First-principles data

Calculations on a two-dimensional (2D) nanosheet of MoSeTe [P-3m1, #164] (2 layers) with DFT (LDA) yield an IP of 5.7 eV.
With DFT-PBE, we obtain for a two-dimensional (2D) nanosheet of Al<sub>3</sub>Ga<sub>2</sub>InSe<sub>5</sub>Te (remark: doubtful) an IP of 5.9 eV.
Calculations on a sheet of ScAsSeTe2 with rSCAN (remark: doubtful) yield an IP of 6.0 eV.
With DFT-PBE, we obtain for the (001) surface of Ge2Si [Cmcm] (16.4 Å film, hydrogen-capped) an IP of 4.3 eV.
With HSE06@PBE, we obtain for a two-dimensional (2D) nanosheet of 4H-tin(IV) sulfide (5 layers) (remark: doubtful) an IP of 7.1 eV. In experiments on SnS2 (P-3m1), the ionisation energy is 6.54 eV.
With HSE06@PBE, we obtain for a two-dimensional (2D) nanosheet of ordered SnS<sub>0.75</sub>Se<sub>0.25</sub> [Pm, #6] (2 layers) (remark: doubtful) an IP of 4.4 eV.
Calculations on the (001) surface of YNbO4 [P2/c] (10.5 Å film) with DFT-PBEsol yield an IP of 7.2 eV.
With DFT-PBE, we obtain for GeN<sub>2</sub>OSi (001) [P2<sub>1</sub>, #4] (19.2 Å film) an IP of 6.5 eV.
Calculations on AlGaLi<sub>2</sub>O<sub>4</sub> (010) [C2/m, #12] (7.1 Å film) with DFT (r2SCAN) yield an IP of 6.1 eV.
With DFT-PBEsol, we obtain for the (110) surface of zinc-blende GaP [F-43m] (9.6 Å film) an IP of 5.3 eV. Experiment gives it an ionisation energy of 5.95 eV ((110) face).
Calculations on C<sub>2</sub>SiW (11-20) [R3m, #160] (6.2 Å film) with DFT-PBE yield an IP of 4.7 eV.
Calculations on Bi on the W site in a sheet of SeTeW (1 in 12) with DFT (r2SCAN) yield an IP of 4.9 eV.
With DFT-PBE, we obtain for Na<sub>6</sub>O<sub>5</sub>Pb (100) [I4mm, #107] (11.7 Å film) an IP of 3.6 eV.
With DFT (LDA), we obtain for the (110) surface of Li2SiO3 [Cmc21] (13.7 Å film) an IP of 7.1 eV.
With DFT (LDA), we obtain for a two-dimensional (2D) nanosheet of Bi<sub>2</sub>MnSe<sub>2</sub>Te<sub>2</sub> [R3m, #160] (2 layers) (remark: doubtful) an IP of 5.4 eV.
Calculations on ordered Mg<sub>0.75</sub>Zn<sub>0.25</sub>O (11-20) [R-3m, #166] (7.5 Å film) with hybrid DFT (HSE06) yield an IP of 5.6 eV.
With DFT-PBEsol, we obtain for ordered CdSe<sub>0.5</sub>Te<sub>0.5</sub> (11-20) [P3m1, #156] (11.3 Å film) an IP of 5.5 eV.
With DFT-PBE, we obtain for HgNa<sub>2</sub>O<sub>2</sub> (100) [I4/mmm, #139] (5.2 Å film) an IP of 3.4 eV.
With DFT-PBE, we obtain for the (110) surface of thortveitite-type Cd2As2O7 [C2/m] (11.1 Å film) an IP of 7.3 eV.
With DFT-PBEsol, we obtain for the (010) facet of yttrium hafnate (Y<sub>2</sub>Hf<sub>2</sub>O<sub>7</sub>) [C2/m, #12] (9.4 Å film) an IP of 5.8 eV.
Calculations on ordered Mg<sub>0.5</sub>Zn<sub>0.5</sub>O (010) [C2/m, #12] (7.5 Å film) with DFT-PBEsol yield an IP of 4.8 eV.
With DFT (LDA), we obtain for monoclinic zirconium dioxide (010) [P2<sub>1</sub>/c, #14] (7.9 Å film) an IP of 4.1 eV.
Calculations on a two-dimensional (2D) nanosheet of C<sub>5</sub>Si<sub>3</sub> [Cm, #8] (2 layers) with HSE06@PBE (remark: doubtful: the k-points may have missed a band edge, or a crossing of bands) yield an IP of 5.4 eV.
With DFT-PBEsol, we obtain for Ge<sub>4</sub>Se<sub>2</sub>SnTe<sub>3</sub> (010) [Cm, #8] (6.2 Å film) an IP of 4.8 eV.
Calculations on a two-dimensional (2D) nanosheet of ordered InS<sub>0.5</sub>Se<sub>0.5</sub> with DFT-PBE (remark: doubtful) yield an IP of 6.2 eV.
Calculations on a two-dimensional (2D) nanosheet of H<sub>2</sub>Mg<sub>2</sub>O<sub>3</sub> [P-3m1, #164] (3 layers) with DFT (r2SCAN) yield an IP of 4.0 eV.
With HSE06@PBE, we obtain for the (010) facet of zirconium germanate (ZrGeO<sub>4</sub>) [Cmmm, #65] (6.8 Å film) an IP of 8.8 eV.
With DFT-PBE, we obtain for ordered GaP<sub>0.4</sub>As<sub>0.6</sub> (100) [Imm2, #44] (5.9 Å film) an IP of 5.1 eV.
Calculations on Cs<sub>2</sub>I<sub>6</sub>Pd (100) [I4/mmm, #139] (17.7 Å film) with DFT (r2SCAN) yield an IP of 6.2 eV.
With DFT-PBE, we obtain for a slab cut parallel to the (110) plane of potassium chloride (KCl) (about 9 Å thick, with Cs for the outermost K) an IP of 5.0 eV.
With RPBE, we obtain for c-boron nitride (110) (6.4 Å film) an IP of 6.4 eV.
With RPBE, we obtain for the (010) surface of Sc2TiSiO7 [Cm] (13.2 Å film) an IP of 6.0 eV.